First-principles data

Pb2 Si1 Sn1 [R3m, no. 160] by LDA -> V/N 33.3 Å³/atom
Be1 Mg1 P4 Si1 Sn1 [I-4, no. 82] by PET-MAD-S 1.6 (machine-learned potential) -> V/N 20.6 Å³/atom
FeIr7 [Fm-3m], at 5 GPa by GGA-PBEsol (remark: not the ground state) -> spin polarization near EF 25.80 %, maximum atom-resolved spin moment 2.606 Bohr magnetons
Rh1 Ru1 [P-6m2, no. 187] by LDA -> V/N 13.2 Å³/atom
CaAuMnSi2 [I-4m2] by HSE03 -> lowest ω_opt(Γ) (< 0 if imaginary) 94.55 cm^-1
MgPt2In [I4/mmm] by GGA-PBEsol -> bulk modulus B 158 GPa
Co2AlGe2 [P-3m1], +2% biaxial strain in the (0001) plane by WC -> electronic density of states near the Fermi level (within about 0.2 eV) 0.369 states/eV per atom
CFC-13 (CClF3) [Cmc2_1, no. 36], under an applied pressure of 2 GPa by rVV10 (remark: without LO-TO splitting) -> highest Γ-point phonon frequency 1081 cm^-1
indium(III) oxide (In2O3) [C2/m, no. 12], in the unit cell of Sc2O3 by TM -> computed Eg^dir 1.452 eV [lab value: unstrained In2O3 (cubic, Ia-3): band gap 2.8 eV]
h-BN-type magnesium oxide, -1.5% isotropic strain within the (11-20) plane by GGA-PBEsol -> V/N 11.0 Å³/atom [lab value: unstrained MgO (Fm-3m): volume 9.35 Å³/atom (300 K, diffraction)]
Au1 Pt1 Rh1 Ti1 [Pmmm, no. 47], in the unit cell of ZrRhPtAu by MS-B86bl -> average Fermi velocity 2.876 10⁵ m/s
Hg1 Na2 Se2 [I4/mmm, no. 139], +1.6% isotropic strain within the (001) plane by TASK -> computed Eg^dir 2.800 eV
Nb2H [C222] by GGA-PBEsol -> bulk modulus B 188 GPa
Al1 As2 In3 Sb2 [C2, no. 5] by r2SCAN+SOC -> computed E_gap 0.36 eV
RhNi [P4/mmm] by GGA-PBEsol -> elastic constant C13 216.3 GPa, elastic constant C33 335.1 GPa, elastic constant C44 173.8 GPa, ν (Hill average) 0.298, aggregate compressional wave velocity VP 6.168 km s⁻¹, transverse sound velocity vt of the polycrystalline aggregate 3.305 km s⁻¹
Rb1 Sc1 Se1 Te1 [P1, no. 1] by DD-r2SCANH -> computed E_gap 2.33 eV
K1 Te2 Tl1 [I4/mcm, no. 140] by HISS -> computed E_gap 1.05 eV
A15 Mo3Ge [Pm-3n] by GGA-PBEsol -> formation energy -0.21 eV per atom [lab value: formation enthalpy -21 kJ/mol]
Al4 Cu1 Ir1 [R-3m, no. 166] by HSE06 (remark: without LO-TO splitting) -> highest Γ-point phonon frequency 322 cm^-1
Fe2Si [P-3m1], +0.75% shear strain between [0001] and [11-20] by SCAN+rVV10 (remark: doubtful) -> electronic density of states near the Fermi level (within about 0.2 eV) 0.268 states/eV per atom, spin polarization near EF 80.51 %, maximum atom-resolved spin moment 2.745 Bohr magnetons
Sn2 Te1 [P6_3/mmc, no. 194] by r²SCAN -> electronic density of states near the Fermi level (within about 0.2 eV) 0.439 states/eV per atom, direction-averaged Drude plasma frequency 6.077 eV, intraband plasma frequency ωp (E ∥ ab) 6.376 eV, free-carrier plasma energy in the c direction 5.431 eV, orientationally averaged ρλ figure of merit 14.35 10⁻¹⁶ Ω m², basal-plane resistivity scaling figure of merit (ρ0λ) 12.75 10⁻¹⁶ Ω m²
Ag1 As1 Sc2 Se2 [I-4m2, no. 119], +3% uniaxial deformation along [100], cell otherwise fixed by DD-r2SCANH -> computed Eg^dir 2.687 eV
Ge1 Pb2 Sn1 [P3m1, no. 156], -0.8% isotropic strain within the (0001) plane by r²SCAN -> lattice strain Δd/d0 of the (0001) planes 0.445 %
C1 Sn3 Ta1 [Pm-3m, no. 221] by LDA+SOC (remark: without LO-TO splitting) -> highest Γ-point phonon frequency 402 cm^-1
Ga1 O1 Sc3 [Pmmm, no. 47] by GGA-PBEsol -> lowest ω_opt(Γ) (< 0 if imaginary) 107.1 cm^-1, electron-phonon interaction constant lambda 0.309, conduction-electron mean free path at 300 K 5.895 nm
Hf1 Ru3 Zr2 [P4/mmm, no. 123], -3% uniaxial deformation along [001] by OFR2 -> electronic density of states near the Fermi level (within about 0.2 eV) 0.292 states/eV per atom, energy relative to the unstrained structure 16.66 meV atom⁻¹, uniaxial stress (tension positive) -10.40 GPa
Hf1 S6 Sn1 Zr1 [R3, no. 146], under an applied pressure of 0.5 GPa by rVV10 -> lowest ω_opt(Γ) (< 0 if imaginary) 39.91 cm^-1
Co4 Sc1 Zn1 [F-43m, no. 216], +1.5% uniaxial deformation along [111] by HSE06 -> net magnetization 1.05 μB/atom
Ru1 Sr1 Zn1 [P-6m2, no. 187] by PET-OMat-S (machine-learned potential) -> lowest ω_opt(Γ) (< 0 if imaginary) 103.9 cm^-1
Ge3 Si1 Sn4 [R3m, no. 160] by r²SCAN -> lattice parameter a 4.307 Å, cell parameter along the c axis 42.56 Å, D_calc 5.252 g/cm^3, mean NN distance 2.591 Å
FeSi-type PdAl by rSCAN (remark: doubtful: it includes the strain energy of another functional's geometry) -> formation energy -0.94 eV per atom [lab value: PdAl (phase not stated): formation enthalpy -180 kJ/mol, or -0.95 eV/atom]
Bi1 La1 Na2 Te4 [P2/m, no. 10] by GGA-PBEsol -> computed Eg^dir 1.366 eV